[r2SCAN0] Mn5Si3O12 (Ia-3d): mean atomic volume = 10.2 A^3/atom; vs lab value: volume 10.40 Å³/atom (diffraction)
[B3LYP] EuB6 (Pm-3m): mean atomic volume = 10.5 A^3/atom; vs lab value: volume 10.51 Å³/atom (diffraction)
[RPBE] monoclinic TlGaSe2 (C2/c) (remark: it relaxed far from the starting structure): mean atomic volume = 33.3 A^3/atom; vs lab value: volume 28.00 Å³/atom (diffraction)
[HSE06+D3] beta-MgMoO4 (remark: D3 may have made this false): mean atomic volume = 13.1 A^3/atom; vs lab value: volume 13.23 Å³/atom (293 K, diffraction)
[r2SCAN0] chalcopyrite AgAlSe2: mean atomic volume = 24.5 A^3/atom; vs lab value: volume 23.83 Å³/atom (diffraction)
[r2SCAN+D4] CuSe3Br (Pmna): mean atomic volume = 25.3 A^3/atom; vs lab value: volume 24.80 Å³/atom (diffraction)
[vdW-DF-cx] perovskite RbCoF3: mean atomic volume = 13.9 A^3/atom
[MACE-MPA-0 (a learned potential that was trained on PBE), at its own relaxed structure and not DFT's] Fe2MnGa (Fm-3m) (remark: in space group I4/mmm): mean atomic volume = 12.2 A^3/atom